Simulation summary

PBEsol gives CuPbF6 in P-1, No. 2 a max. atomic spin moment ms of 0.764 μB.

PBEsol predicts that YNbO4 in I-4m2 (+2.4% biaxial strain in the (100) plane) has a calculated smallest direct gap of 2.292 eV. In experiments on unstrained YNbO4 (C2/c), the band gap is 4.4 eV (transmittance).

PBEsol predicts that Al3Te4 in Fd-3m (on the lattice of In3Te4) has a near-Fermi-level density of states (DOS, window half-width ≈ 0.4 eV) of 0.339 states/eV per atom.

LDA gives VPtNi in Pmmm, No. 47 ((001)-plane biaxial strain: +1.5%) a calculated bandgap of 0.0 eV.

PET-OMat-S (machine-learned potential) predicts that PdNiGeSi in Pm, No. 6 ((001)-plane biaxial strain: +3%) has an E_strain of 13.53 meV/atom and an average in-plane stress (σxx + σyy)/2 (tensile > 0) of 4.881 GPa.

PBEsol predicts that a freestanding sheet of tin(II) selenide has a hole effective mass (harmonic mean over directions) of 0.068 mₑ.

PBE+D3(BJ) gives PtNiTe2 in R3m (+1.5% biaxial strain in the (0001) plane) an out-of-plane strain normal to (0001) of -1.763 %.

MACE-MPA-0+D3(BJ) (machine-learned potential) gives GeC3O8 in C2 a Voigt–Reuss–Hill shear modulus of 72.50 GPa, an isotropic Young's modulus in the Voigt–Reuss–Hill (VRH) scheme of 168.3 GPa, an isotropic Poisson ratio (VRH) of 0.161, a longitudinal sound speed in the polycrystalline material of 7.081 km/s, a transverse elastic wave velocity in the polycrystal of 4.502 km/s and an elastic-constant Debye temperature TD of 704.5 K.

LDA predicts that PbZrO2Se in P4/mmm, No. 123 has a lowest optical-branch frequency at the BZ center (negative for an imaginary mode) of -205.0 cm^-1.

PBEsol gives ZrTiN2 in P4/mmm a formation energy per atom of -1.9 eV/atom.

MACE-MPA-0 (machine-learned potential) gives In4Sb3Bi in Pmm2 (+4.5% shear strain between [010] and [001]) an E_strain of 5.253 meV/atom and a shear stress component of 1.011 GPa.

PET-OMat-S (machine-learned potential) gives L11 NiCu in R-3m a volume of 11 Å³/atom.

HSE06@PBE predicts that NaLiS2 in P3m1, No. 156 ((0001)-plane biaxial strain: -1.5%) has a calculated smallest direct gap of 2.154 eV.

r2SCAN gives a freestanding sheet of GeSb2S2Te2 (+0.8% equibiaxial in-plane strain) (remark: doubtful) an E_vac − E_CBM of 5.6 eV.

PBEsol predicts that AgPt2YO4 in I4/mmm, No. 139 has a near-Fermi-level density of states (DOS, window half-width ≈ 0.2 eV) of 0.734 states/eV per atom.

r2SCAN gives hexagonal-diamond germanium (remark: without LO-TO splitting) an ω_max(Γ) of 299 cm^-1. Experimentally, it has a highest zone-centre phonon of 299 cm⁻¹ (4-layer polytype, powder, Raman).